WTaZrC3 (space group P-3m1, #164), P-3m1 ordered phase, 33% dissimilar pairs; LDA (remark: doubtful: it includes the strain energy of another functional's geometry); energy relative to the P3m1 order: -2.601 meV/atom
Ni3GeO4 (space group Cm, #8), -1% uniaxial deformation along [001]; rev-vdW-DF2; longest distance from O to its first shell of neighbours: 2.367 Å; mean transverse strain: 0.349 %
Sn2W2S3Se5 (space group P3m1, #156); PBE+D3(BJ); lattice constant a: 3.429 Å; lattice constant c: 24.88 Å; density: 7.184 g/cm³; mean distance to the nearest neighbour: 2.590 Å; shortest distance from W to its first shell of neighbours: 2.476 Å; longest distance from W to its first shell of neighbours: 2.567 Å
B2 AlNi (space group Pm-3m, #221); GGA-PBE; lattice constant a: 2.894 Å; density: 5.871 g/cm³; mean distance to the nearest neighbour: 2.506 Å; vs expt.: a = 2.881 Å (diffraction), density = 5.86 g/cm³
Al2ScInN4 (space group P2/m); GGA-PBEsol; theoretical smallest direct gap: 1.875 eV
YLu2AlN4 (space group R3m), on the lattice of YSc2AlN4; r²SCAN; theoretical band gap: 0.27 eV
NbTiCl6 (space group Fm-3m, #225), under 1 GPa pressure; PET-OMAD-S (machine-learned potential); volume: 26.6 Å³ per atom
SrCeO3 (space group P3m1), -1.5% biaxial strain in the (0001) plane; SevenNet-0 (machine-learned potential); energy relative to the unstrained cell: 4.951 meV/atom; mean in-plane stress, positive in tension: -3.426 GPa
CdSeO3 (space group Pnma), +0.8% biaxial strain in the (010) plane; PET-OMAD-S (machine-learned potential); volume: 13.6 Å³ per atom; vs expt.: unstrained CdSeO3 (Pnma): volume = 13.43 Å³/atom (298 K, diffraction)
2H-AlN, -2% uniaxial deformation along [0001]; PBE+D2; electron effective mass: 0.30 electron masses
CoFeO2 (space group P2/m, #10), -2.25% equibiaxial strain in (100), other strain components zero; GGA-PBEsol; theoretical band gap: 0.00 eV
Ca2PbF6 (space group P-3m1); GGA-PBEsol (remark: doubtful: it includes the strain energy of another functional's geometry); formation energy: -3.39 eV per atom
Fe2CdO4 (space group I4_1/amd, #141), +4.5% shear deformation between [110] and [001]; r²SCAN; mean distance to the nearest neighbour: 2.046 Å; shortest distance from O to its first shell of neighbours: 2.024 Å; longest distance from O to its first shell of neighbours: 2.162 Å
ZnMgO2 (space group Pmmn, #59), +1% biaxial strain parallel to (010); GGA-PBEsol; longest distance from Zn to its first shell of neighbours: 2.169 Å; strain normal to the (010) plane: -0.885 %
Mn2Sb (space group P4/nmm, #129), (110)-layered antiferromagnetic order; LAK; magnetic moment: 0.33 μB per atom; vs expt.: Mn2Sb (P4/nmm): saturation moment per atom = 0.624 μB
AgScS2 (space group R3m, #160); HSE06; theoretical smallest direct gap: 3.065 eV